Calculated properties

monoclinic zirconium dioxide (P2_1/c, monoclinic) by GW (G0W0@HSE06) -> calculated lowest direct bandgap 5.707 eV [observed: smallest direct gap 5.3 eV (monoclinic, electron energy loss spectroscopy)]
Ti2SiC (P4/mmm) by r2SCAN -> D_calc 4.244 g/cm3, nearest-neighbor distance averaged over all atoms 2.362 Å, mean interatomic distance between carbon and its 6 nearest neighbouring atoms 2.369 Å, mean interatomic distance between silicon and its 6 nearest neighbouring atoms 2.369 Å
In3Sc2Os (P4/mmm, tetragonal) by LDA (VWN) -> calculated band gap 0.0 eV
LiAl3As2Se2 (P-4m2, tetragonal) by PBEsol (remark: without LO-TO splitting) -> highest Γ-point phonon frequency 403 cm⁻¹
MoSi2C3 (P63mc) by PBEsol -> N(E) within ~0.4 eV of EF 0.305 states/eV per atom, G_VRH 131.0 GPa, isotropic Young's modulus in the Voigt–Reuss–Hill (VRH) scheme 329.2 GPa, elastic modulus C11 422.1 GPa, elastic modulus C12 142.2 GPa, elastic modulus C13 99.73 GPa
Mo4CoP (I422), on the lattice of Ta4CoP by r2SCAN -> bulk resistivity × MFP, c direction 17.40 10⁻¹⁶ Ω m²
MgNb2Ni3 (P4/mmm) by r2SCAN -> lowest Γ-point phonon frequency excluding acoustic modes (imaginary reported as negative) 97.46 cm⁻¹
TiCu2Sn (P4/mmm) by HSEsol -> N(E) within ~0.2 eV of EF 0.489 states/eV per atom, mean carrier speed at the Fermi energy 4.577 10⁵ m/s
NiIn2 (Fm-3m, cubic), on the lattice of AuIn2 by PBEsol+DMFT -> largest lasting magnetic moment of any d shell in the paramagnetic regime 0.082 μB, largest instantaneous d-shell moment m_inst 0.974 μB, quasiparticle mass enhancement 1/Z 1.288
LiScAlBiO6 (R3), +3% uniaxial strain along [1-100] by r2SCAN -> static relative permittivity 15
SrNiAgZn2 (Cmcm, orthorhombic) by r2SCAN -> formation enthalpy -0.2 eV atom⁻¹
cubic zinc telluride by r2SCAN+D3(BJ)-ATM -> static relative permittivity 10 [observed: static permittivity 9.7 (cubic, 298 K)]